DFT results

DFT-r2SCAN predicts that orthorhombic LaTiO3 ([010]–[001] shear strain: +6.75%) has a density of states N(E) averaged over approximately EF ± 0.4 eV of 0.465 states/eV per atom, an energy difference ΔE with respect to the unstrained lattice of 13.10 meV per atom and a stress in shear of 5.148 GPa.
DFT-PBEsol predicts that HfGe2SiO8 (Cmmm) has a calculated band gap Eg of 2.31 eV.
N12-SX gives the calcium zinc silicide CaZnSi (P63/mmc) a calculated band gap Eg of 0.00 eV.
PET-MAD-S 1.6 (machine-learned potential) predicts that Cs3RbI4 (Im-3m) has a lowest zone-centre optic mode frequency (negative when imaginary) of 22.77 cm-1.
DFT-PBEsol gives the calcium zinc tungsten oxide Ca2ZnWO6 (R3) a bulk modulus B of 129 GPa.
rVV10 gives C6H14Se5 (C2) (under 3 GPa pressure) an effective mass of electrons of 0.85 m_e.
B3LYP predicts that the magnesium zinc selenide MgZn5Se6 (P-62m) has a calculated smallest direct gap of 1.404 eV.
HSEsol+SOC gives C3HClTe3 (P21/c) (under 4 GPa pressure) a calculated smallest direct gap of 1.337 eV.
DFT (LDA) predicts that SnPt2MoS8 (P2/m) has a density of states N(E) averaged over approximately EF ± 0.4 eV of 0.311 states/eV per atom.
TASK predicts that Pb5MgSeTe5 (P3m1) has an effective mass of electrons of 0.30 m_e.
Experiment gives unstrained HfO2 (phase not stated) a band gap of 5.8 eV. DFT-HSE06 gives ferroelectric orthorhombic HfO2 ([001] axis strained uniaxially by -2.25%) a calculated band gap Eg of 6.14 eV.
Experiment gives InBi (P4/nmm) a volume of 29.88 Å³/atom (diffraction). PET-OMAD-S (machine-learned potential) predicts that the In-Bi compound InBi (Fm-3m) has a V/N of 29.7 Å3/atom.
DFT-r2SCAN gives TaGeBi (P4/nmm) a ΔEf of 0.05 eV per atom.
DFT-HSE06 gives the strontium lanthanum gallium oxide SrLaGaO4 (I4mm) (remark: doubtful: it includes the strain energy of another functional's geometry) a ΔEf of -2.86 eV per atom.
B1WC gives Cs2NaP (P63/mmc) (on the lattice of Rb2NaP) a calculated smallest direct gap of 1.632 eV.
DFT-r2SCAN predicts that Hf4InC2Bi (P-6m2) has a spectral reflectance at 589 nm of 48.50 %, an index of refraction at 589 nm of 2.735, a k at 589 nm of 2.701, an index of refraction at 193 nm of 1.699 and a k at 193 nm of 2.197.